Computed values

formula	space group	case	method	remark	result	expt.
monoclinic intermetallic YCuAl	C2/m	-	DFT (r2SCAN)	-	density 5.149 g/cm³; mean distance to the nearest neighbour 2.666 Å; lattice constant a 10.04 Å; lattice constant b 4.298 Å; lattice constant c 7.059 Å; β of the conventional cell 130.6 °	-
tetragonal AgIn2PSe2	I-4m2	+1% biaxial strain parallel to (001), zero out-of-plane strain	hybrid DFT (HSE06)	without LO-TO splitting	top optical phonon 311 cm-1	-
tetragonal AgAlSiS4	I-4	+1% biaxial strain parallel to (001), zero out-of-plane strain	N12	-	energy relative to the unstrained cell 0.690 meV/atom; mean in-plane stress, positive in tension 0.855 GPa	-
tetragonal intermetallic Mg2ScSn	P4/mmm	-1.2% (001) biaxial strain	DFT (r2SCAN)	-	lattice constant a 4.304 Å; lattice constant c 4.596 Å; density 4.140 g/cm³; mean distance to the nearest neighbour 3.043 Å; shortest distance from Sc to its first shell of neighbours 3.043 Å; longest distance from Sc to its first shell of neighbours 3.148 Å	-
orthorhombic cesium cadmium sulfide Cs2CdS2	Ibam	+1.6% biaxial strain parallel to (010), zero out-of-plane strain	hybrid DFT (HSE06)	-	calculated band gap 3.18 eV	-
monoclinic NaTaOCl4	C2	-	SevenNet-0+D3(BJ) (machine-learned potential)	-	lowest optical phonon at the zone centre (negative if imaginary) 27.09 cm⁻¹	-
tetragonal intermetallic YScZn2	P4/mmm	-	DFT (PBEsol)	-	lowest optical phonon at the zone centre (negative if imaginary) 117.5 cm⁻¹; resistivity from phonons at 300 K (in the basal plane) 44.51 μΩ cm; resistivity from phonons at 300 K (along c) 80.27 μΩ cm; electron-phonon coupling constant λ 0.420; electrons' mean free path at 300 K 2.769 nm	-
Y2ZrScP2	Immm	-	OFR2	-	volume 20.4 Å³/atom	-
rhombohedral ordered Ga0.5Al0.5N	R-3m	-	DD-RSH-CAM	-	calculated band gap 4.31 eV	-
tetragonal YTiPO	P4/nmm	-	rSCAN	-	energy of formation -2.36 eV/atom	-
tetragonal intermetallic Ta2Co	I4/mcm	-3% (001) biaxial strain	PET-OMAD-S (machine-learned potential)	without LO-TO splitting	top optical phonon 286 cm-1	-
rhombohedral erbium bismuth telluride Er2BiTe	R-3m	lattice parameters set to Y2BiTe values	hybrid DFT (HSE06)	-	calculated band gap 0.00 eV	-
tetragonal aluminum tin sulfide Al2SnS	I-42d	-	HSE12s	-	calculated band gap 1.38 eV	-
tetragonal barium platinum oxide Ba3PtO4	I4/mmm	+0.5% (001) biaxial strain	DFT-LDA	without LO-TO splitting	top optical phonon 641 cm-1	-
Tl2PBi	I-42d	-	DFT (r2SCAN)	metallic, and in good metals electrons carry most of the heat; the lattice part leaves out scattering by electrons, so may be too high	lowest optical phonon at the zone centre (negative if imaginary) 12.67 cm⁻¹; lattice thermal conductivity along the c axis at 300 K 0.803 W/(m K)	-
triclinic Li2CdGeSe2S2	P1	-	DFT (PBEsol)	-	lowest optical phonon at the zone centre (negative if imaginary) 60.83 cm⁻¹; mean electronic relative permittivity 5.586; long-wavelength refractive index (mean over directions) 2.364	-
B20 NiSi	P2_13	-	MACE-MPA-0 (machine-learned potential)	-	volume 11.2 Å³/atom	NiSi (Pnma): volume = 12.09 Å³/atom (diffraction)
γ-InSe	-	-	GW (G0W0 from PBEsol)	-	calculated band gap 1.05 eV	band gap = 1.26 eV (γ, single crystal, 300 K, direct)
YHBr2	P63/mmc	-2.4% biaxial strain in the (0001) plane	DFT-LDA	-	energy relative to the unstrained cell 10.49 meV/atom; mean in-plane stress, positive in tension -3.507 GPa	-
monoclinic zirconium tin platinum sulfide ZrSnPtS6	Cm	lattice parameters set to ZrSnPtSe6 values	r2SCAN+D3(BJ)	-	calculated smallest direct gap 1.524 eV	-
orthorhombic ordered Mg0.4Zn0.2Cd0.4O	Imm2	-	DFT (PBEsol)	-	volume 13.4 Å³/atom	-
rhombohedral BeHg4S3Te2	R3m	-	PET-MAD-S 1.6 (machine-learned potential)	-	volume 27.1 Å³/atom	-
α-SrSiO3	C2/c	+3.6% biaxial strain in the (001) plane	hybrid DFT (HSE06)	-	calculated band gap 6.18 eV	-
rhombohedral barium tin oxide BaSnO3	R-3	-	DFT (PBEsol)	-	mean electronic relative permittivity 4.125; long-wavelength refractive index (mean over directions) 2.031; birefringence (extraordinary less ordinary index) -0.078	BaSnO3 (Pm-3m): refractive index = 1.94 (single crystal, at 1000 nm, melt-grown); BaSnO3 (cubic perovskite, Pm-3m): electronic permittivity = 3.39 (single crystal)
tetragonal intermetallic TaRhIr2	P4/mmm	-	TM	-	energy of formation -0.66 eV/atom	-
tetragonal intermetallic BaRhGa	P4/nmm	-	MACE-MPA-0 (machine-learned potential)	doubtful: it relaxed to a cell whose proportions differ from the given one's by over 8%; without LO-TO splitting	top optical phonon 209 cm-1	-
tetragonal lanthanum lutetium niobium oxide LaLuNb2O8	I-4	-	r2SCAN+rVV10	doubtful: the cell and its end members may not have kept one structure	energy of mixing from LaNbO4 and LuNbO4 in the I41/a structure 24.28 meV/atom	-
trigonal intermetallic Rh3NiGa2	P-3m1	+1.5% shear, axes [0001] and [11-20]	DFT (PBEsol)	doubtful: two programs disagree under PBEsol	spin polarisation near the Fermi level -21.72 %	-
SrCa4Mg	P4/mmm	-	DFT (r2SCAN)	-	resistivity from phonons at 300 K (in the basal plane) 14.50 μΩ cm; resistivity from phonons at 300 K (along c) 17.58 μΩ cm; electron-phonon coupling constant λ 0.207; electrons' mean free path at 300 K 11.95 nm	-
LaAu2GeSi	I4mm	-	vdW-DF3-opt2	-	density of states within about 0.2 eV of the Fermi level 0.279 states/eV per atom	-
K2TeO4	I4/mmm	-	DFT (PBEsol)	-	static permittivity 14.4	-
tetragonal zirconium nitride Zr2N	P4_2/mnm	-	DFT-LDA	-	density of states within about 0.2 eV of the Fermi level 0.524 states/eV per atom	-